[HSE06@PBE] Ba4ZrO6 (R-3c) (remark: doubtful: the step to a band edge, which was taken from another method's bands, may not hold here): calculated band gap = 4.7 eV
[GGA-PBE] L10 FePt, neutral Fe-on-Pt antisite (Fe_Pt), (001) biaxial strain ε = +1.6%, 32-atom cell, Fe-rich limit: ΔEf = 0.4 eV
[rev-vdW-DF2] GaSBr (Pmmn), sheet, 2 layers: mean distance to the closest neighbouring atom = 2.463 angstrom, distance between the outermost atomic planes = 13.33 angstrom, average interlayer distance d = 7.739 angstrom
[GGA-PBE] CeFeCoP2 (100) surface (I-4m2, #119), d_slab = 7.5 Å (remark: doubtful): mean distance to the closest neighbouring atom = 2.327 angstrom, distance between the top and bottom atomic planes of the slab = 5.985 angstrom, closest atom–atom distance = 2.162 angstrom
[PBE+D3(BJ)] NbWS2Se2 (P-6m2, #187): heat of formation = -0.8 eV per atom
[LAK] GeSi7 (R3m, #160), neutral Si vacancy (V_Si) (site 3 of 7), 32-site supercell, μ_Ge at the Ge-rich limit (remark: doubtful: it includes the strain energy of another functional's geometry): ΔEf = 3.0 eV
[GGA-PBE] Ba-122 (BaFe2As2) (remark: doubtful): lattice constant a = 3.963 angstrom, lattice constant c = 12.59 angstrom, volumetric mass density = 6.701 g/cc, mean distance to the closest neighbouring atom = 2.538 angstrom, closest atom–atom distance = 2.320 angstrom; vs observed: a = 3.963, c = 13.022 Å (powder XRD)
[GGA-PBEsol] B2 CaCd (110) surface, d_slab = 13.3 Å: surface energy = 0.7 J/m2
[GGA-PBE] GeSi14C (P3m1, #156), Sn dopant on a Ge site (Sn_Ge), substituted fraction x = 1/4: average DOS within approximately ±0.4 eV of the Fermi level = 0.061 states/eV per atom
[GGA-PBEsol] α-PbO2-type TiO2 (100) surface, d_slab = 9.1 Å: ionization potential = 7.8 eV; vs observed: TiO2 (anatase, I41/amd): ionisation energy = 7.3 eV (valence band maximum relative to vacuum)
[GGA-PBEsol] AlB2-type HfB2: mean atomic volume = 10 Å³/atom; vs observed: volume = 9.90 Å³/atom (diffraction)
[GGA-PBEsol] MgAl2 (Fd-3m, #227), neutral Al vacancy (V_Al), 48-site supercell, μ_Mg at the Mg-rich limit: ΔEf = 0.7 eV
[r²SCAN] stannite Cu2CdSnSe4 (I-42m), Ga substituting for Sn, 1 in 4 (remark: doubtful: two programs disagree under PBEsol): lattice constant c = 11.47 angstrom, ΔV/V (per-atom volumes) = -1.724 %
[GGA-PBE] Cd3Hg2Te5 (Cm, #8), Zn dopant on a Cd site (Zn_Cd) (site 3 of 3), substituted fraction x = 1/9: lattice constant a = 8.091 angstrom, lattice parameter b = 4.673 angstrom, lattice constant c = 19.26 angstrom, mean dopant-site bond length (CN = 4) = 2.712 angstrom, ΔV/V (per-atom volumes) = -1.349 %
[LDA] MoGeSi (100) surface (I4mm, #107), d_slab = 6.6 Å (remark: doubtful: it includes the strain energy of another functional's geometry): surface energy = 2.6 J/m2
[GGA-PBEsol] ScAgCdAl (110) surface (F-43m, #216), d_slab = 4.7 Å: mean distance to the closest neighbouring atom = 2.858 angstrom, distance between the top and bottom atomic planes of the slab = 3.007 angstrom, closest atom–atom distance = 2.825 angstrom